CaUMo4O16 (P2/c): theory against experiment

Volume
- lab: 14.25 Å³/atom (diffraction)
- calculated, DFT-r2SCAN: 14.32 Å³/atom